Calculated properties

Crystal  Space group  lab value  Method  Remark  Formation energy per atom [eV per atom]
Y2Si3  Fdd2  -  rSCAN  doubtful: it includes the strain energy of another functional's geometry  -0.66
NaZn2GaO4  I-42m  -  DFT-PBEsol  -  -1.68
BaCaZn2Ge2  Imm2  -  DFT-HSE06  -  -0.52
Zr2VAlN2  Imm2  -  DFT-PBEsol  -  -0.89
BaSr2Ca2O5  C2/m  -  DFT (LDA)  -  -3.31
Mg2HgZn2Se5  R3m  -  DFT-PBEsol  -  -0.77
Ga3InAsSb2P  Pm  -  DFT (LDA)  -  -0.19
HgSb2Te2Cl2  C2/m  -  PET-OMat-S (machine-learned potential)  -  -0.45
W5TiAl2  P-4m2  -  optB88-vdW  -  -0.13
KRb2Cu3P2  R-3m  -  DFT-r2SCAN  -  -0.37
LuCoIn5  P4/mmm  -  DFT-r2SCAN  -  -0.25
TiCu  Pmma  TiCu (P4/nmm): formation enthalpy -19.2 kJ/mol (powder, high-temperature calorimetry)  DFT-r2SCAN  -  -0.11